DFT results

Formula; Method; Computed band gap [eV]; experimental value
antifluorite lithia; GLLB-SC; 9.25; band gap 8.0 eV